DFT results

[GGA-PBEsol] CaMgAu2 in R-3m: computed energy gap = 0.00 eV
[MN15] LaLuO2Bi2S4 in Imma: computed energy gap = 3.03 eV
[GGA-PBEsol] Zr2CoNiGe2 in Pmc2_1: computed energy gap = 0.00 eV
[r²SCAN] NiAu4 in I4/m, (1 0 0) facet, 9.5 Å thin film: computed energy gap = 0.00 eV
[HSE] IrAl3 in Pnma: computed energy gap = 0.00 eV
[WC] CuIn in P6/mmm, (10-10) facet, 15.3 Å thin film: computed energy gap = 0.00 eV
[HSE] Cu2CdSiS3Se in Cm, (0 1 0) facet, 15.5 Å thin film: computed energy gap = 2.38 eV
[HSEsol] Rb3HCl2, (11-20)-cut slab, parent-cubic {110} orientation, with a thickness of about 9 Å: computed energy gap = 3.63 eV
[DFT-LDA] manganese monogermanide in P6/mmm, (10-10) facet, 15.9 Å thin film: computed energy gap = 0.00 eV; vs experiment: bulk MnGe (P213): band gap 0 eV (a metal, no gap)
[HSE06@PBE] Hg4TeSO8 in P2: computed energy gap = 2.10 eV
[HSE] Zn2SiO4 in I-42m, (101) surface, 12.1 Å film: computed energy gap = 4.61 eV; vs experiment: bulk Zn2SiO4 (willemite, R-3): band gap 5.4 eV
[HSE] Ni4Cu3Al in I4/mmm, (1 0 0) facet, 7.2 Å thin film: computed energy gap = 0.00 eV